Simulation summary

Experimentally, PbS (Fm-3m) has a zone-centre LO phonon of 212 cm⁻¹ (single crystal, 298 K, infrared reflectivity oscillator fit). HSE06+D3 gives galena (lead monosulfide) (Fm-3m) a maximum phonon frequency at Γ with the non-analytical term correction of 235 cm^-1 and a zone-centre longitudinal optic mode frequency of 235 cm^-1. In the lab, CdTl4I6 (P4/mnc) shows an optical gap of 2.8 eV (at an unstated temperature). mBJ predicts that tetragonal CdTl₄I₆ (P4/mnc) (based on the r²SCAN-rVV10 crystal structure) has a calculated band gap of 2.67 eV. Experimentally, GaDy4SbS9 (Aea2) has a volume of 21.73 Å³/atom (293 K, diffraction). r²SCAN+rVV10 predicts that orthorhombic GaDy₄SbS₉ (Aea2) has a volume of 21.6 Å³ per atom. Measurements on CeB6 (Pm-3m) find a C11 of 473 GPa (single crystal, 200 K, ultrasonic) and a C12 of 16 GPa (single crystal, 200 K, ultrasonic). vdW-DF3-opt2 predicts that cubic cerium hexaboride (Pm-3m) has a rigidity modulus μ of the isotropic aggregate of 124 GPa, a polycrystalline Young's modulus E of 302 GPa, a ν (polycrystalline) of 0.214, an elastic stiffness constant C11 of 492 GPa, an elastic stiffness constant C12 of 17.8 GPa and an elastic stiffness constant C13 of 17.8 GPa. In experiments on Y3Fe5O12 (Ia-3d), the refractive index is 2.22 (single crystal, at 1153 nm). B3LYP predicts that cubic yttrium iron garnet (Ia-3d) (remark: of the electrons alone, at long wavelengths) has a real part of the refractive index of 2.20 and a birefringence of 0.000. Measurements on NiO (Fm-3m) find a band gap of 3.7 eV (rock salt). vdW-DF3-opt2 predicts that rock-salt nickelous oxide has a calculated band gap of 0.78 eV. As measured, ScB2 (P6/mmm) has a volume of 10.08 Å³/atom (diffraction). PBE+D3 predicts that AlB2-type scandium diboride has a volume of 9.8 Å³ per atom. As measured, CdSiP2 (I-42d) has a smallest direct gap of 2.75 eV (chalcopyrite, 300 K, electroreflectance). G0W0 from r²SCAN, plus r²SCAN's shift by spin-orbit coupling gives chalcopyrite cadmium silicon diphosphide (structure relaxed at the r²SCAN level) a calculated minimum vertical gap between the valence and conduction bands of 2.12 eV. r²SCAN+rVV10 predicts that monoclinic CdBi₂S₄ (C2/m) has a volume of 24.4 Å³ per atom. As measured, KCl (Fm-3m) has a shear modulus of 9.4 GPa (sylvite, isotropic polycrystal average), a Young's modulus of 24.1 GPa, a Poisson's ratio of 0.273 (rock salt, single crystal, 298 K, Hill average of single-crystal elastic constants, ultrasonic pulse), a C11 of 40.78 GPa and a C12 of 6.9 GPa (sylvite, single crystal, 298 K). vdW-DF-cx gives rock-salt muriate of potash (Fm-3m) a rigidity modulus μ of the isotropic aggregate of 9.72 GPa, a polycrystalline Young's modulus E of 24.5 GPa, a ν (polycrystalline) of 0.259, an elastic stiffness constant C11 of 42.2 GPa, an elastic stiffness constant C12 of 4.3 GPa and an elastic stiffness constant C13 of 4.3 GPa. As measured, Fe4CeP12 (Im-3) has a = 7.792 Å (filled skutterudite, cubic, single crystal, 297 K, X-ray azimuthal scan of 002 reflection). DFT (r2SCAN) predicts that filled skutterudite Fe₄CeP₁₂ (Im-3) has a cell length a of 7.761 angstrom. As measured, SrO (Fm-3m) has a volume of 14.99 Å³/atom (diffraction). vdW-DF3-opt2 predicts that rock-salt strontium monoxide (Fm-3m) has a volume of 17.0 Å³ per atom.